Simulation summary

PBE run on CaSb2O6 in P42/mnm finished: E_form = -1.73 eV per atom
HSEsol run on Cu2CdZrTe4 in P-42m, #111 finished: E_form = -0.59 eV per atom
PBE run on Li2Ga2Se3S in P21, #4 finished: E_form = -0.94 eV per atom
r²SCAN run on Ca2Ga in Fm-3m, #225, non-spin-polarized finished: E_form = -0.25 eV per atom
r2SCAN+rVV10 run on NaZn2InS4 in R-3m, #166 finished: E_form = -1.02 eV per atom
PBE run on CuNbS2 in P63/mmc, #194, non-spin-polarized finished: E_form = -0.80 eV per atom
r2SCAN+rVV10 run on MgMn2Sb2 in P42/nmc, #137 finished: E_form = -0.25 eV per atom
r²SCAN run on NaTiOF3 in Cc, #9 finished: E_form = -3.38 eV per atom
PBE run on YPtB in P213, #198 finished: E_form = -0.87 eV per atom
PBE run on Bi2BrCl5 in P1, #1 finished: E_form = -0.96 eV per atom
r²SCAN run on Mn2AlGeTe6 in R3, #146 finished: E_form = -0.33 eV per atom
r2SCAN+rVV10 run on AcAuN in C2/m, #12 finished: E_form = -0.82 eV per atom
r²SCAN run on CaNpF6 in Pmn21 finished: E_form = -4.12 eV per atom
r²SCAN run on CaFeC2 in Amm2, #38 finished: E_form = -0.06 eV per atom
r²SCAN run on Fe4NiPd2Au in P4/mmm finished: E_form = -0.06 eV per atom
r²SCAN run on Ba2Pt3Cd14 in R-3m, #166 finished: E_form = -0.35 eV per atom
r²SCAN run on Sc2AgAl3 in P-6m2 finished: E_form = -0.43 eV per atom
r2SCAN+rVV10 run on double perovskite Cs2AgInBr6 in Fm-3m finished: E_form = -1.38 eV per atom
r²SCAN run on InVMoO7 in R-3, #148 finished: E_form = -2.16 eV per atom
r²SCAN run on NaMnO2 in C2/c, #15 finished: E_form = -2.04 eV per atom
r2SCAN+rVV10 run on Co2TeS in Pmmn, #59 finished: E_form = -0.18 eV per atom
PBE run on NaBH4 in P63mc, #186 finished: E_form = -0.30 eV per atom; vs observed: NaBH4 (Fm-3m): formation enthalpy -188.6 kJ/mol (298 K)
r2SCAN+U run on LaMnO3 in Imma, #74 finished: E_form = -3.01 eV per atom; vs observed: LaMnO3 (Pnma): formation enthalpy -1425 kJ/mol, or -2.954 eV/atom (298.15 K, experimental standard enthalpy)
r2SCAN+rVV10 run on RuS2Br6 in C2/c, #15 finished: E_form = -0.21 eV per atom